DFT results

Q: What does BEEF-vdW give for the point defect Ta(Nb) in TiNbGaC in P-6m2, hexagonal (1 in 8)?
A: The substitution energy E_sub is 0.01 eV.

In the lab, CoS2 (Pa-3) shows a volume of 14.16 Å³/atom (295 K, diffraction).
Task: estimate the PBEsol result for cattierite (CoS2).
Answer: atomic volume 13.1 Å^3/atom

Q: What does r2SCAN give for SnCSi8 in Cm, monoclinic?
A: The average distance between Sn and its 4 nearest neighbours is 2.540 angstrom and the average distance between C and its 4 nearest neighbours is 2.027 angstrom.

Q: What does r²SCAN+SOC give for a (110)-oriented surface of LaYAuZn in P4mm, tetragonal (5.1 Å film)?
A: The WF is 3.06 eV.

Q: What does MACE-MPA-0 (machine-learned potential) give for Nb3V2W3 in Cmmm, orthorhombic?
A: The atomic volume is 16.3 Å^3/atom.

Task: estimate the PBEsol result for the point defect Ge(Al) in Ag2AlTeSe4 in P1, triclinic (1 in 4).
Answer: density of electronic states g(E) within roughly 0.4 eV on either side of the Fermi level 0.348 states/eV per atom

Q: What does r2SCAN give for Na2LaSbTe3S in Pm, monoclinic?
A: The atomic volume is 31.5 Å^3/atom.

Task: estimate the HSE06 result for the (100) surface of Pt2AuAg8 in C2/m (21.0 Å film).
Answer: density of electronic states g(E) within roughly 0.2 eV on either side of the Fermi level 0.264 states/eV per atom

Q: What does TASK give for the point defect V(Ba)[0] (site 1 of 2) in Ba3YFe2O9 in P-3m1, trigonal (30-atom cell)?
A: The density of electronic states g(E) within roughly 0.4 eV on either side of the Fermi level is 0.301 states/eV per atom, the spin polarization near the Fermi level is 4.80 %, the total magnetization of the cell is 14.08 μB and the largest atomic spin magnetic moment is 3.279 μB.

Experimentally, undoped Bi2Te2S (R-3m) has a band gap of 0.22 eV (polycrystal, from the Seebeck coefficient against temperature).
Task: estimate the HSE06 result for a neutral S vacancy in Bi2Te2S in P-1 (30-atom cell).
Answer: computed widest gap in the density of states around EF 0.637 eV and computed E_gap (HOMO-LUMO) 0.000 eV

Q: What does r2SCAN give for CsNa2TaSe4 in I-42m, tetragonal?
A: The computed band gap is 2.39 eV.

Q: What does HSEsol give for the point defect C(i)[0] in ordered Si1.5Ge0.5C in P-4m2, tetragonal (48-atom cell)?
A: The density of electronic states g(E) within roughly 0.4 eV on either side of the Fermi level is 0.134 states/eV per atom.

Q: What does r²SCAN+D4 give for a (100)-oriented surface of MgAc2O4 in I4/mmm, tetragonal (7.9 Å film)?
A: The IP is 4.17 eV.

Task: estimate the PBEsol result for MgBeSn2P4 in I-4.
Answer: E_f -0.24 eV atom⁻¹

Q: What does PET-OMAD-S (machine-learned potential) give for Au6Sn2Bi3Sb in Amm2, orthorhombic?
A: The highest phonon frequency at q = 0 for the cell used in the calculation is 128.2 1/cm and the Au3SnSb2–Au3SnBi2 mixing energy (I4/mmm endmembers as reference) is 1.186 meV/atom.

Task: estimate the r2SCAN result for a (100)-oriented film of Sc2Pt2Ga (about 8 Å thick (on the ordered crystal's own axes), with Sn for the outermost Ga).
Answer: density of electronic states g(E) within roughly 0.2 eV on either side of the Fermi level 0.534 states/eV per atom